Sc4Ra5O11 in Cc, no. 9, compare: mixture by RPBE => V_RPBE 19.17 A^3/atom, energy of formation E_f at the RPBE level -2.791 eV per atom
NaCl-type SnAs, compare: structure by RPBE => V_RPBE 25.07 A^3/atom, energy of formation E_f at the RPBE level 0.011 eV per atom
delta-Ni2Si, compare: mixture by RPBE => V_RPBE 11.31 A^3/atom, energy of formation E_f at the RPBE level -0.515 eV per atom [measured: volume = 10.92 Å³/atom (diffraction), formation enthalpy = -33.6 kcal/mol (δ, orthorhombic)]
Al4Ba in I4/mmm, no. 139, compare: mixture by RPBE => V_RPBE 24.30 A^3/atom, energy of formation E_f at the RPBE level -0.236 eV per atom [measured: formation enthalpy = -28 kcal/mol (298 K)]
Sn3Ca in Pm-3m, no. 221, compare: mixture by RPBE => V_RPBE 28.25 A^3/atom, energy of formation E_f at the RPBE level -0.338 eV per atom [measured: volume = 26.49 Å³/atom (diffraction), formation enthalpy = -179.9 kJ/mol (powder, 298 K, experimental value quoted from Kubaschewski and Villa)]
Mo6PbS8 Chevrel phase, compare: mixture by RPBE => V_RPBE 20.03 A^3/atom, energy of formation E_f at the RPBE level -0.612 eV per atom, RPBE max. site moment 0.00 μB [measured: volume = 18.63 Å³/atom (diffraction)]